Crystal & Space group & experiment & Theory & Remark & Magnetic moment per atom [μ_B/atom] \\
\hline
PbHgRu$_4$ & P$\bar{6}$m2 & - & DFT-LDA & doubtful & 0.29 \\
MnMgGeO$_4$ & Pnma & - & PBE+U & - & 0.00 \\
FePd & R$\bar{3}$m & FePd (alloy, Fm-3m): saturation moment per atom = 1.685 μB (magnetic induction) & WC & not the ground state & 0.00 \\
Cu$_2$Ni$_2$Rh & I4/mmm & - & GGA-PBE & - & 0.28 \\